DFT results

## α-quartz germanium dioxide [P3$_2$21], at 3 GPa
DFT (PBEsol) results
remark: without LO-TO splitting
highest zone-center phonon frequency: 896 cm⁻¹
experimental value: GeO2 (P3121) at ambient pressure: highest zone-centre phonon = 960 cm⁻¹ (Raman)